Simulation summary

When Te substituting for Ta in LaTaO4 (space group Cmc21) (25% Te) is calculated with HSE, the a is 3.926 Å, the b-axis lattice constant is 14.63 Å, the c is 5.686 Å, the average bond length at the dopant site (6 nearest neighbors) is 2.042 Å and the volume change per atom is -0.633 %.

When a sheet of Zr2TiPdTe8 is calculated with r²SCAN, the a is 3.966 Å, the b-axis lattice constant is 13.36 Å and the distance between the outermost atomic planes is 3.628 Å.

We ran r²SCAN on the Ge$_{\mathrm{Si}}$ defect in Ga$_{4}$Ba$_{3}$Si$_{2}$ (space group C2/m) (1 in 6) and found that its a is 12.70 Å, its b-axis lattice constant is 4.315 Å, its c is 9.058 Å, its average bond length at the dopant site (3 nearest neighbors) is 2.539 Å and its volume change per atom is 0.359 %.

When the Zn$_{\mathrm{Al}}$ defect in AlHf$_{3}$N$_{2}$ (space group P6$_{3}$/mmc) (1 in 8) is calculated with r²SCAN, the a is 3.174 Å, the c is 19.59 Å, the average bond length at the dopant site (12 nearest neighbors) is 3.039 Å and the volume change per atom is 0.014 %.

We ran r²SCAN on Ga$_{3}$PdSr$_{3}$ (space group P$\bar{1}$) and found that its a is 4.438 Å, its b-axis lattice constant is 6.313 Å and its c is 14.89 Å.

We ran GGA-PBEsol on the Cd$_{\mathrm{Ta}}$ defect in tantalum tetratelluride (space group C2/c) (1 in 6) and found that its a is 9.202 Å, its b-axis lattice constant is 9.198 Å, its c is 6.980 Å, its average bond length at the dopant site (8 nearest neighbors) is 3.013 Å and its volume change per atom is 2.710 %.

When the Nb$_{\mathrm{Cr}}$ defect in AuCrSe$_{4}$ (space group P2/m) (1 in 4) is calculated with r²SCAN, the a is 5.164 Å, the b-axis lattice constant is 3.713 Å, the c is 7.255 Å, the average bond length at the dopant site (6 nearest neighbors) is 2.634 Å and the volume change per atom is 2.193 %.

When the Ca$_{\mathrm{Ba}}$ defect in WCdBa$_{2}$O$_{6}$ (space group I4/m) (1 in 6) is calculated with HSE, the a is 5.871 Å, the c is 8.345 Å and the volume change per atom is -1.649 %.

When WZn$_{2}$O$_{4}$ (space group C2/c) is calculated with r²SCAN, the a is 7.923 Å, the b-axis lattice constant is 10.90 Å and the c is 4.788 Å.

We ran r²SCAN on A15 AlV$_{3}$ and found that its a is 4.782 Å. In the lab, it shows a = 4.83 Å (X-ray powder diffraction).

We ran r²SCAN on L12 Pt$_{3}$Mn (space group Pm$\bar{3}$m) and found that its a is 3.908 Å. Experimentally, it has a = 3.89 Å (Cu3Au type, X-ray diffraction).

When In$_{11}$Ti$_{5}$ (space group P4mm) is calculated with r²SCAN, the a is 4.249 Å and the c is 18.13 Å.

When CSiO4 (space group P21) is calculated with r²SCAN, the a is 4.466 Å, the b-axis lattice constant is 4.294 Å and the c is 6.158 Å.

When SrAu11Cu (space group P-1) is calculated with r²SCAN, the a is 5.590 Å, the b-axis lattice constant is 7.093 Å and the c is 7.231 Å.

When Br substituting for Se in a sheet of NbWS3Se (1 in 6) is calculated with r²SCAN, the a is 3.312 Å, the b-axis lattice constant is 5.737 Å, the distance between the outermost atomic planes is 3.349 Å, the average bond length at the dopant site (3 nearest neighbors) is 2.651 Å and the relative change in area per atom is -0.001 %.

We ran r²SCAN on TiPtGe2 (space group Pmc21) and found that its a is 3.481 Å, its b-axis lattice constant is 6.420 Å, its c is 5.977 Å, its mass per unit volume is 9.652 g/cm^3, its average nearest-neighbour interatomic distance is 2.549 Å and its smallest interatomic separation is 2.510 Å.

We ran GGA-PBEsol on the Pb$_{\mathrm{As}}$ defect in AlAg$_{2}$AsS$_{4}$ (space group P1) (1 in 4) and found that its a is 5.129 Å, its b-axis lattice constant is 6.050 Å, its c is 6.541 Å, its average bond length at the dopant site (4 nearest neighbors) is 2.753 Å and its volume change per atom is 3.527 %.

When the As$_{\mathrm{Sb}}$ defect in Pd$_{2}$TiSb (space group P4/mmm) (1 in 8) is calculated with r²SCAN, the a is 4.001 Å, the c is 4.118 Å, the average bond length at the dopant site (12 nearest neighbors) is 2.819 Å and the volume change per atom is -1.049 %.

When Bi$_{2}$Ca$_{3}$NaH (space group Immm) is calculated with r²SCAN, the a is 4.622 Å, the b-axis lattice constant is 4.753 Å, the c is 17.02 Å, the mass per unit volume is 4.994 g/cm^3, the average nearest-neighbour interatomic distance is 2.766 Å and the smallest interatomic separation is 2.311 Å.

We ran r²SCAN on the Te$_{\mathrm{As}}$ defect in Al$_{6}$P$_{5}$As (space group C222) (1 in 6) and found that its a is 5.525 Å, its b-axis lattice constant is 16.57 Å, its c is 5.510 Å, its average bond length at the dopant site (4 nearest neighbors) is 2.657 Å and its volume change per atom is 0.464 %.

We ran HSE on ZrAgScS$_{4}$ (space group Imma) and found that its a is 7.584 Å, its b-axis lattice constant is 7.611 Å, its c is 10.75 Å, its mass per unit volume is 3.986 g/cm^3, its average nearest-neighbour interatomic distance is 2.531 Å and its average bond length from Zr to its 6 closest atoms is 2.569 Å.

We ran r²SCAN on RuLa$_{2}$Ca (space group C2/m) and found that its a is 12.96 Å, its b-axis lattice constant is 3.981 Å, its c is 10.01 Å, its mass per unit volume is 5.389 g/cm^3, its average nearest-neighbour interatomic distance is 2.887 Å and its conventional unit cell angle β is 90.23 degrees.

When InAuPdY (space group F$\bar{4}$3m) is calculated with r²SCAN, the a is 6.853 Å.

We ran r²SCAN on PdTiGe (space group P$\bar{6}$2m) and found that its a is 6.595 Å, its c is 3.721 Å, its mass per unit volume is 8.065 g/cm^3, its average nearest-neighbour interatomic distance is 2.563 Å and its average bond length from Ge to its 9 closest atoms is 2.625 Å. Measurements on it find a = 6.603, c = 3.7 Å (X-ray diffraction).